Computed values

r²SCAN+D3(BJ) predicts that K3VO8 (I-42m, no. 121) has a formation energy of -1.47 eV per atom.
rev-vdW-DF2 gives W2Ru3Al (P4/mmm, no. 123) (same cell size and shape as Ti2Ru3Al) a density of states within about 0.2 eV of the Fermi level of 1.059 states/eV per atom.
DD-r²SCANH predicts that AuInS2 (R-3m, no. 166) has a calculated band gap of 2.03 eV.
HSE12s gives Sr4ZnMg (P4/mmm) a lowest optical phonon at the zone centre (negative if imaginary) of 40.14 cm⁻¹.
HSE06 predicts that Rh7Co (Fm-3m, no. 225) (remark: not the ground state) has a net magnetic moment of 0.41 μB per atom.
BEEF-vdW predicts that Cd5STe4 (I-4) has a volume of 34.8 Å³ per atom.
HSE06 predicts that rubidium hexachlorotitanate (R-3, no. 148) (same cell size and shape as Rb2ZrCl6) has a calculated smallest direct gap of 3.662 eV.
PBEsol gives K3HF2 (Immm) (remark: without LO-TO splitting) a highest zone-center phonon frequency of 666 cm⁻¹.
r2SCAN gives BaP3 (C2/m, no. 12) ((100) biaxial strain, ε_∥ = +3%, ε_⊥ = 0) an energy relative to the unstrained cell of 14.36 meV/atom and a mean in-plane stress, positive in tension of 2.955 GPa.
HSE06 gives manganese aluminum boride MAB phase (remark: doubtful: the run may have ended in a false, metastable or unconverged electronic or spin state) a density of states within about 0.2 eV of the Fermi level of 0.103 states/eV per atom, a spin polarisation near the Fermi level of 99.21 % and a largest spin moment on one atom of 0.624 μB. In experiments on Mn2AlB2 (Cmmm), the ordered moment is 0.71 μB (for Mn, 1.6 K, neutron powder diffraction).
r2SCAN predicts that CsRbLi2Zn2O4 (C222, no. 21) (+1% axial strain in the [001] direction) has a lowest optical phonon at the zone centre (negative if imaginary) of 48.49 cm⁻¹, a mean electronic relative permittivity of 3.419 and a long-wavelength refractive index (mean over directions) of 1.849.
PBEsol predicts that HfNiGa (I4mm, no. 107) has a density of states within about 0.2 eV of the Fermi level of 0.779 states/eV per atom, a mean Fermi velocity of 3.795 10⁵ m/s, a shear modulus (Hill average) of 55.90 GPa, a Young's modulus (Hill average) of 149.1 GPa, an elastic constant C11 of 186.3 GPa and an elastic constant C12 of 135.2 GPa.